First-principles data

Compound; Symmetry; System; Method; Result; experimental value
Pb2SnCd2Te5; No. 160; -; PBEsol; "mass density 7.663 g/cm3; average nearest-neighbor distance ⟨dNN⟩ 3.097 Å; a 4.408 Å; lattice parameter c 53.94 Å; average of the 6 shortest interatomic distances from the Cd site 3.034 Å"; -
W2N; No. 162; -; r²SCAN; "mass density 17.24 g/cm3; average nearest-neighbor distance ⟨dNN⟩ 2.068 Å; a 5.151 Å; lattice parameter c 4.800 Å; average of the 3 shortest interatomic distances from the W site 2.096 Å"; W2N (cubic, Fm-3m): density 17.8 g/cm³ (298 K)
A15 Nb3Si; Pm-3n; -0.75% biaxial strain in the (001) plane; r²SCAN; "mass density 7.758 g/cm3; average nearest-neighbor distance ⟨dNN⟩ 2.597 Å; smallest first-neighbour distance of niobium 2.492 Å; d_max from Nb to its first coordination shell 3.144 Å; out-of-plane strain normal to (001) 0.810 %"; unstrained Nb3Si (Ni3P type): density 7.3 g/cm³
HfPtS3Te; No. 156; -; r2SCAN+rVV10; "mass density 7.155 g/cm3; average nearest-neighbor distance ⟨dNN⟩ 2.530 Å; a 3.697 Å; lattice parameter c 11.71 Å; average of the 3 shortest interatomic distances from the Pt site 2.462 Å"; -
CoIn2Si2; No. 12; -; r²SCAN; "mass density 6.604 g/cm3; average nearest-neighbor distance ⟨dNN⟩ 2.485 Å; a 10.10 Å; unit-cell edge length b 3.671 Å; lattice parameter c 9.723 Å; ∠(a, c) of the conventional cell 105.9 deg"; -
NiCuCl6; R-3; -; r²SCAN; "mass density 3.505 g/cm3; average nearest-neighbor distance ⟨dNN⟩ 2.268 Å; a 5.902 Å; lattice parameter c 15.78 Å; average of the 2 shortest interatomic distances from the Cl site 2.315 Å"; -
KBe2BO3Br2; No. 155; -; r²SCAN; "mass density 2.841 g/cm3; average nearest-neighbor distance ⟨dNN⟩ 1.836 Å; a 4.461 Å; lattice parameter c 28.05 Å; mean radius of the first coordination shell around the bromine site 2.288 Å"; -
HfZr5S6; No. 189; -; r²SCAN; "mass density 5.792 g/cm3; average nearest-neighbor distance ⟨dNN⟩ 2.502 Å; a 6.328 Å; lattice parameter c 6.838 Å; average of the 5 shortest interatomic distances from the S site 2.571 Å"; -
Hf2Sn3Se10; No. 164; -; r2SCAN+D3(BJ); "mass density 6.435 g/cm3; average nearest-neighbor distance ⟨dNN⟩ 2.691 Å; a 3.793 Å; lattice parameter c 31.13 Å; average of the 3 shortest interatomic distances from the Se site 2.691 Å"; -
Fe3Co; P2/m; -; PBEsol; "mass density 8.444 g/cm3; average nearest-neighbor distance ⟨dNN⟩ 2.431 Å; a 2.440 Å; unit-cell edge length b 3.980 Å; lattice parameter c 4.659 Å; ∠(a, c) of the conventional cell 100.1 deg"; -
FeSe; No. 166; -; PBEsol; "mass density 7.243 g/cm3; average nearest-neighbor distance ⟨dNN⟩ 2.514 Å; a 3.294 Å; lattice parameter c 9.867 Å; average of the 6 shortest interatomic distances from the Fe site 2.514 Å"; FeSe (P4/nmm): density 6.7 g/cm³ (300 K)
β-W; -; -1.5% [110] uniaxial strain; r²SCAN; "mass density 18.94 g/cm3; average nearest-neighbor distance ⟨dNN⟩ 2.592 Å; smallest first-neighbour distance of tungsten 2.521 Å; d_max from W to its first coordination shell 3.114 Å; average strain perpendicular to the loading direction 0.503 %"; unstrained W (β-W (A15), Pm-3n): density 19 g/cm³ (X-ray density from lattice constant)
Ag2ScTlS4; I-4; -; r²SCAN; "mass density 4.946 g/cm3; average nearest-neighbor distance ⟨dNN⟩ 2.495 Å; a 5.869 Å; lattice parameter c 11.57 Å; average of the 4 shortest interatomic distances from the Sc site 2.460 Å"; -
Sc2TaCo2; No. 65; -; r²SCAN; "mass density 7.560 g/cm3; average nearest-neighbor distance ⟨dNN⟩ 2.641 Å; a 3.059 Å; unit-cell edge length b 18.91 Å; lattice parameter c 2.953 Å; average of the 13 shortest interatomic distances from the Co site 2.782 Å"; -
CsCl-type TiRu; -; -; r²SCAN; "mass density 8.542 g/cm3; average nearest-neighbor distance ⟨dNN⟩ 2.659 Å; a 3.071 Å; average of the 8 shortest interatomic distances from the Ti site 2.659 Å"; a = 3.06 Å
Sc3Hf2TaIr6; No. 65; -; r²SCAN; "mass density 15.02 g/cm3; average nearest-neighbor distance ⟨dNN⟩ 2.778 Å; a 4.367 Å; unit-cell edge length b 13.09 Å; lattice parameter c 7.067 Å; average of the 14 shortest interatomic distances from the Ta site 2.965 Å"; -
Ru6Zn5P; No. 71; -; r²SCAN; "mass density 10.07 g/cm3; average nearest-neighbor distance ⟨dNN⟩ 2.479 Å; a 4.160 Å; unit-cell edge length b 6.080 Å; lattice parameter c 12.57 Å; average of the 14 shortest interatomic distances from the Zn site 2.773 Å"; -
KLiSn4Cl10; No. 97; -; r²SCAN; "mass density 3.372 g/cm3; average nearest-neighbor distance ⟨dNN⟩ 2.706 Å; a 7.873 Å; lattice parameter c 13.91 Å; mean radius of the first coordination shell around the chlorine site 2.810 Å"; -
MnPt3Se8; No. 12; -; r2SCAN+rVV10; "mass density 8.296 g/cm3; average nearest-neighbor distance ⟨dNN⟩ 2.513 Å; a 10.72 Å; unit-cell edge length b 7.407 Å; lattice parameter c 8.345 Å; ∠(a, c) of the conventional cell 129.8 deg"; -
PdRh3Ni4As2P2; Pmm2; -; r²SCAN; "mass density 9.401 g/cm3; average nearest-neighbor distance ⟨dNN⟩ 2.288 Å"; -
Ba4GeTeIBr; No. 74; Imma ordered phase, 50% dissimilar pairs; HSE06; "mass density 4.598 g/cm3; average nearest-neighbor distance ⟨dNN⟩ 3.368 Å; a 9.830 Å; unit-cell edge length b 10.02 Å; lattice parameter c 14.03 Å"; -
FeCuS3; No. 148; -; PBEsol; "mass density 4.862 g/cm3; average nearest-neighbor distance ⟨dNN⟩ 2.200 Å; a 5.790 Å; lattice parameter c 15.21 Å; average of the 4 shortest interatomic distances from the S site 2.305 Å"; -
Sr2GeO4; No. 139; -; PBEsol; "mass density 5.723 g/cm3; average nearest-neighbor distance ⟨dNN⟩ 2.069 Å; a 3.837 Å; lattice parameter c 12.29 Å; average of the 6 shortest interatomic distances from the Ge site 1.913 Å"; -
I; No. 139; -; r2SCAN+rVV10; "mass density 5.503 g/cm3; average nearest-neighbor distance ⟨dNN⟩ 3.210 Å; a 3.210 Å; lattice parameter c 7.432 Å; average of the 4 shortest interatomic distances from the I site 3.210 Å"; I (orthorhombic, Cmce): density 4.94 g/cm³ (293 K)